Task: estimate the HSE06@PBE result for YCl3 [P63/m] (at p = 3 GPa).
Answer: theoretical Eg (direct) 5.610 eV

Q: What does PBE give for CsI [P63/mmc] (at 1 GPa)?
A: The theoretical Eg (direct) is 3.993 eV.
In the lab, CsI (Pm-3m) at ambient pressure shows a band gap of 6.2 eV.

Q: What does r²SCAN+D3(BJ) give for Al4S3Se3 [P2/m]?
A: The theoretical Eg (direct) is 1.196 eV.

Q: What does PBE+SOC give for CuAu-ordered Ga2PAs (-0.5% (001) biaxial strain)?
A: The theoretical Eg (direct) is 0.811 eV.
Experimentally, GaP0.5As0.5 (alloy, F-43m) has a smallest direct gap of 2.04 eV (polycrystal, 1e+17 carriers per cm³, 300 K, electroreflectance).

Task: estimate the HSE06 result for AlY3N4 [R-3m].
Answer: theoretical Eg (direct) 2.229 eV

Task: estimate the rSCAN result for Sn4S7Se [R3m].
Answer: theoretical Eg (direct) 1.214 eV

Q: What does SCAN give for 6H-SiC [P63mc] (started as P63mc (form 2))?
A: The theoretical Eg (direct) is 3.554 eV.
Experimentally, SiC (cubic, F-43m) has a smallest direct gap of 6.0 eV (300 K).

Task: estimate the PBE result for InSc4Y2N7 [R3m] (+1% (11-20) biaxial strain).
Answer: theoretical Eg (direct) 0.914 eV

Q: What does PBE give for TiPbO2S [P4/mmm] (using the PbHfO2S cell parameters)?
A: The theoretical Eg (direct) is 0.727 eV.

Task: estimate the LDA result for ScGe2SbTe5 [P3m1] (+2% biaxial strain in the (0001) plane).
Answer: theoretical Eg (direct) 0.388 eV

Task: estimate the GW (G₀W₀@PBE) result for TiBaO3 [Pm].
Answer: theoretical Eg (direct) 3.731 eV
Measurements on TiBaO3 (tetragonal, P4mm) find a smallest direct gap of 3.05 eV (single crystal, 298 K, from k^2 extrapolation, optical absorption edge).

Task: estimate the HSE06@PBE result for vacancy-ordered double perovskite PtCs2I6 ((001) biaxial strain, ε∥ = +2.4%, ε⊥ = 0).
Answer: theoretical Eg (direct) 1.402 eV
Experiment gives unstrained PtCs2I6 (Fm-3m) an optical gap of 1.3 eV (powder, UV-vis-NIR with integrating sphere).

Task: estimate the PBE+D3(BJ) result for H2HgSnO4 [Pmc21] (+1% (001) biaxial strain).
Answer: theoretical Eg (direct) 0.354 eV

Q: What does r²SCAN give for MgCd2ZnTe4 [P3m1]?
A: The theoretical Eg (direct) is 1.452 eV.

Task: estimate the PBE+D3 result for Zn3Cd2S3Se2 [R3m].
Answer: theoretical Eg (direct) 0.850 eV

Task: estimate the PBE+D4 result for AlGa2P3 [I-4m2].
Answer: theoretical Eg (direct) 1.808 eV

Task: estimate the PBE result for ScLuAl2O6 [Pmma].
Answer: theoretical Eg (direct) 3.727 eV

Q: What does HSE06@PBE give for Al2O3 [R3m]?
A: The theoretical Eg (direct) is 6.057 eV.
Experiment gives Al2O3 (sapphire, R-3c) a band gap of 8.86 eV (perpendicular orientation).

Q: What does LDA (VWN) give for GaSc3N4 [Pmmm] (using the Sc3InN4 cell parameters)?
A: The theoretical Eg (direct) is 0.465 eV.

Q: What does HSE03 give for MgSnCd2O4 [P4mm] (at p = 5 GPa)?
A: The theoretical Eg (direct) is 1.724 eV.

Q: What does r²SCAN+D4 give for BiSb3Te6 [Pm]?
A: The theoretical Eg (direct) is 0.153 eV.
Measurements on BiSb3Te6 (alloy, R-3m) find a band gap of 0.17 eV (FTIR absorption edge).

Q: What does HSE06 give for Ti2PbSrO6 [P4/mmm] ((001) biaxial strain, ε∥ = -3%, ε⊥ = 0)?
A: The theoretical Eg (direct) is 3.226 eV.

Q: What does optB88-vdW give for CuH2N [I-4] (at 2 GPa)?
A: The theoretical Eg (direct) is 1.008 eV.

Q: What does HSE06@PBE give for Ge2SbS2I3 [Cmcm]?
A: The theoretical Eg (direct) is 1.361 eV.